When Mg<sub>3</sub>Hf<sub>2</sub>TiIr<sub>3</sub>Al<sub>3</sub> [Imm2] (+0.75% biaxial strain in the (001) plane) is calculated with DFT (r2SCAN), the lowest optical phonon at the zone centre (negative if imaginary) is 80.87 cm⁻¹, the mean electronic relative permittivity is 17.38 and the long-wavelength refractive index (mean over directions) is 4.168.
When Pd<sub>3</sub>Si<sub>2</sub> [R-3m] (+2.4% biaxial strain in the (0001) plane) is calculated with BLYP, the density of states within about 0.2 eV of the Fermi level is 0.481 states/eV per atom.
When BaCuAgVS<sub>4</sub> [C2] is calculated with WC (remark: doubtful: it includes the strain energy of another functional's geometry), the energy of mixing from BaAg2VS4 and BaCu2VS4 in the I222 structure is -5.940 meV/atom.
We ran EAM (force field) on L21 TiCu<sub>2</sub>Al (-1.5% uniaxial strain along [110]) and found that its energy relative to the unstrained cell is -2.450 meV/atom and its uniaxial stress, positive in tension is 2.418 GPa.
When ZrSn<sub>2</sub>S<sub>4</sub>Se<sub>2</sub> [P3m1] (at 4 GPa) is calculated with HSE06+D3(BJ), the theoretical band gap is 0.8 eV.
We ran MACE-MPA-0 (machine-learned potential) on LuZnAsO [R-3m] and found that its bulk modulus is 102 GPa.
When ScLaYAg [P4mm] is calculated with DFT (r2SCAN) (remark: doubtful: it relaxed to a cell whose proportions differ from the given one's by over 8%), the density of states within about 0.2 eV of the Fermi level is 1.393 states/eV per atom, the mean Fermi velocity is 2.623 10⁵ m/s, the Drude plasma energy (mean over directions) is 3.948 eV, the Drude plasma energy (in the basal plane) is 4.352 eV, the Drude plasma energy (along c) is 2.981 eV and the resistivity times mean free path, ρλ (mean over directions) is 11.06 10⁻¹⁶ Ω m².
When La<sub>2</sub>SnTe [R-3m] is calculated with DFT (PBEsol) (remark: without LO-TO splitting), the highest zone-center phonon frequency is 138 cm-1.
When TaCu [P-6m2] is calculated with DFT (PBEsol) (remark: without LO-TO splitting), the highest zone-center phonon frequency is 215 cm-1.
When Ti<sub>6</sub>InSn [P-6m2] is calculated with SCAN+rVV10, the volume is 18 Å³/atom.
When ordered Mg<sub>0.5</sub>Zn<sub>0.5</sub>PtO<sub>3</sub> [R3] is calculated with hybrid DFT (HSE06), the theoretical smallest direct gap is 2.620 eV.
Measurements on V2O5 (Pmmn) find a highest zone-centre phonon of 992 cm⁻¹ (Raman spectroscopy). When α-V<sub>2</sub>O<sub>5</sub> [Pmmn] is calculated with DFT (PBEsol) (remark: without LO-TO splitting), the highest zone-center phonon frequency is 1032 cm-1.
We ran DFT (r2SCAN) on Al<sub>2</sub>SbBi [I-42d] and found that its lattice constant a is 6.271 Å, its lattice constant c is 12.53 Å, its density is 5.185 g/cm³ and its mean distance to the nearest neighbour is 2.698 Å.
We ran DFT (PBEsol) on Sc<sub>2</sub>GaN<sub>3</sub> [Immm] (on the lattice of Sc2AlN3) and found that its theoretical band gap is 0.7 eV.
We ran MACE-MPA-0 (machine-learned potential) on RuAuZn<sub>2</sub> [P4/mmm] and found that its elastic constant C44 is 82.67 GPa, its Poisson's ratio (Hill average) is 0.321, its longitudinal speed of sound in a polycrystal is 4.263 km/s, its transverse speed of sound in a polycrystal is 2.189 km/s and its elastic Debye temperature is 297.8 K.
We ran DFT (r2SCAN) on InCrO2 [R-3m] (+1.5% biaxial strain in the (11-20) plane) and found that its lowest optical phonon at the zone centre (negative if imaginary) is 69.46 cm⁻¹.